Simulation summary

[LDA] scheelite-type CaMoO4 in I41/a, No. 88: ΔE_f = -2.88 eV/atom [experimental value: formation enthalpy = -1541.4 kJ/mol (single crystal, 298 K)]
[PBEsol] SrSn4Se3S2 in Immm, No. 71: ΔE_f = -0.78 eV/atom
[PBEsol] InGaAl2P4 in P-4m2, No. 115: ΔE_f = -0.43 eV/atom
[mBEEF] Ni2CuMg3 in P-3m1, No. 164: ΔE_f = -0.16 eV/atom
[r2SCAN] Pb5HgTe6 in C2/m, No. 12: ΔE_f = -0.41 eV/atom
[r2SCAN] In5GaN2Bi4 in C2, No. 5: ΔE_f = 0.10 eV/atom
[SOGGA] Au2PdZn in P4/mmm, No. 123: ΔE_f = -0.20 eV/atom
[PBEsol] Mg2HfZrAu4 in P4/mmm, No. 123: ΔE_f = -0.61 eV/atom
[PBEsol] Ta2Nb4C3N3 in P3m1: ΔE_f = -0.95 eV/atom
[SevenNet-l3i5 (machine-learned potential)] TiHfNiAu in P4mm, No. 99: ΔE_f = -0.40 eV/atom
[PET-OMat-S (machine-learned potential)] RbK2I3 in P-3m1: ΔE_f = -1.60 eV/atom
[PET-OMAD-S (machine-learned potential)] Y2PtAg in Amm2, No. 38: ΔE_f = -0.77 eV/atom
[MACE-MPA-0 (machine-learned potential)] CaNiPN in P4/nmm, No. 129: ΔE_f = -1.02 eV/atom
[r2SCAN+rVV10] Mg3RuNi2In3 in P-62m, No. 189: ΔE_f = -0.03 eV/atom
[r2SCAN+D3(BJ)] Hf3S4Se2 in Cm: ΔE_f = -1.78 eV/atom
[LDA] Ga2AlB2N5 in Imm2, No. 44 (remark: doubtful: it includes the strain energy of another functional's geometry): ΔE_f = -0.97 eV/atom
[SevenNet-l3i5 (machine-learned potential)] Ca2IrB in R3m, No. 160: ΔE_f = -0.44 eV/atom
[r2SCAN] Cu2ZnPbO4 in C2/m, No. 12: ΔE_f = -0.94 eV/atom
[rev-vdW-DF2] Zr5RuAl4 in P4/mmm, No. 123 (remark: doubtful: it includes the strain energy of another functional's geometry): ΔE_f = -0.46 eV/atom
[r2SCAN] RbAuH2 in R-3m: ΔE_f = -0.28 eV/atom
[PBEsol] Sn2InN in R-3m: ΔE_f = 0.20 eV/atom
[AM05] TaNbSi2P2 in P4mm, No. 99: ΔE_f = -0.77 eV/atom
[AM05] AlSb in Pa-3, No. 205: ΔE_f = 0.01 eV/atom [experimental value: AlSb (F-43m): formation enthalpy = -50.4 kJ/mol]
[PBEsol] AlIn3Si2S2 in C2: ΔE_f = -0.20 eV/atom